Simulation summary

PBEsol+SOC run on URh2Si2 [Fmmm], +2.25% equibiaxial strain in (110), other strain components zero finished: net spin moment = 0.00 μB per atom
r2SCAN run on ScAu2Ga7 [I4/mmm] finished: average DOS within approximately ±0.2 eV of the Fermi level = 0.285 states/eV per atom
PBEsol run on Ba3Mn2S6 [I4/mmm], spins ferromagnetic finished: E_f = -1.46 eV atom⁻¹
HISS run on Ca4Ni4Pb [C2/m] finished: computed bandgap = 0.00 eV
PBEsol run on LaCdGa [P63/mmc] finished: average DOS within approximately ±0.2 eV of the Fermi level = 0.788 states/eV per atom, Hill-averaged shear modulus GH = 36.24 GPa, aggregate Young's modulus Y (VRH) = 90.80 GPa, elastic tensor component C11 = 135.7 GPa, elastic tensor component C12 = 40.45 GPa, elastic tensor component C13 = 46.40 GPa
PBEsol run on Co10NiPtAl4 [Imm2], uniaxial strain ∥ [100]: -4.5%, transverse dimensions constant finished: net spin moment = 0.78 μB per atom
PBEsol run on magnesium hexafluorotitanate [P-31c] finished: cell volume per atom = 12.4 Å^3/atom
MS-B86bl run on Ni4B [R-3m] (remark: doubtful: it includes the strain energy of another functional's geometry) finished: E_f = 0.03 eV atom⁻¹
mBJ run on GaAl4N5 [I4/m], uniaxial strain ∥ [100]: -4.5% finished: CBM effective mass = 0.42 m₀
AM05 run on Zr3Ni4Ge4 [Immm], sheared by +1.5% between the [100] and [010] axes finished: average DOS within approximately ±0.4 eV of the Fermi level = 0.445 states/eV per atom
PBEsol run on LiHg2GaTe4 [I-4] finished: Hill-averaged shear modulus GH = 13.26 GPa, aggregate Young's modulus Y (VRH) = 35.31 GPa, elastic tensor component C11 = 46.34 GPa, elastic tensor component C12 = 30.08 GPa, elastic tensor component C13 = 28.73 GPa
SevenNet-l3i5 (machine-learned potential) run on terbium oxytelluride [I4/mmm] finished: cell volume per atom = 19.6 Å^3/atom; vs lab value: volume 19.32 Å³/atom (diffraction)
r2SCAN+rVV10 run on SnSc4Te7 [P-3m1] finished: cell volume per atom = 30.6 Å^3/atom
HSE06 run on Gd2S3-type yttrium oxide [Pnma], uniaxial strain ∥ [010]: -3% finished: computed bandgap = 4.28 eV; vs lab value: unstrained Y2O3 (cubic, Ia-3): band gap 5.6 eV
PBEsol+DMFT run on MgNiGaO4 [Imma] finished: largest screened d-shell local moment in the paramagnetic phase = 0.957 μB, instantaneous d-shell moment (maximum over sites) = 1.368 μB, quasiparticle mass enhancement factor m*/mb = 3.959
HSE06 run on MgHgTe2 [Pmn21], uniaxial strain ∥ [010]: +1.5% finished: CBM effective mass = 0.11 m₀
r2SCAN run on InGa5B2P8 [R3m], +0.8% uniaxial strain along [0001] finished: energy difference ΔE with respect to the unstrained lattice = 0.749 meV/atom, applied uniaxial stress (σ > 0 for tension) = 1.619 GPa
HSE06 run on carbon disulfide [P42/mnm], at p = 0.5 GPa (remark: doubtful) finished: directional harmonic mean hole mass ⟨1/mh*⟩⁻¹ = 0.935 m₀
r2SCAN run on Zn6STe5 [P3m1] finished: CBM effective mass = 0.19 m₀
r2SCAN+D3(BJ) run on TiRuSi [Pnma], uniaxial strain ∥ [010]: +2%, transverse dimensions constant finished: energy difference ΔE with respect to the unstrained lattice = 5.735 meV/atom, applied uniaxial stress (σ > 0 for tension) = 6.149 GPa
SCAN+rVV10 run on HfZrVSe6 [R3] finished: net spin moment = 0.13 μB per atom
HSE06 run on Pb2Sn6Se7S [Cm], biaxially strained by -1% in the (010) plane finished: computed bandgap = 0.86 eV
HSE06 run on marcasite FeS2 [Pnnm], -1.2% uniaxial strain along [010] finished: computed minimum vertical band gap = 2.795 eV
r2SCAN run on VTaNbN3 [P3m1], at 6 GPa finished: average DOS within approximately ±0.2 eV of the Fermi level = 0.576 states/eV per atom